First-principles data

Within PBEsol, at 300 K with vibrations, on the crystal relaxed again in that, CuCrO2 (copper(I) chromite) (R-3m, #166) is found to have an average volume per atom of 11 A^3/atom. Experimentally, it has a volume of 10.91 Å³/atom (diffraction).
Within r2SCAN0, Na2Te (disodium telluride) (Fm-3m, #225) is found to have an average volume per atom of 32 A^3/atom. Experiment gives it a volume of 32.42 Å³/atom (diffraction).